First-principles data

| Compound | Symmetry | System | Method | Volume per atom [Å³ per atom] | observed |
|---|---|---|---|---|---|
| AgAlO2 (silver aluminium oxide) | R-3m | - | GGA-PBEsol | 10.4 | AgAlO2 (P63/mmc): volume = 11.09 Å³/atom (diffraction) |
| Pd | Fm-3m | -3% biaxial strain in the (110) plane | GFN1-xTB (tight binding) | 15.6 | unstrained Pd (Fm-3m): volume = 14.71 Å³/atom (diffraction) |
| cubic perovskite lead metastannate | Pm-3m | - | GGA-PBE | 14.0 | PbSnO3 (Fd-3m): volume = 15.39 Å³/atom (diffraction) |
| TiSi | Fm-3m | - | RPBE | 16.9 | - |